CaCo4(TeO3)4Cl2 (C2/c): calculated and measured properties

Volume. Calculations give 15.52 Å³/atom with r2SCAN+U+rVV10 and 15.26 Å³/atom with HSE06+D3. In the lab it is 15.96 Å³/atom (296 K, diffraction).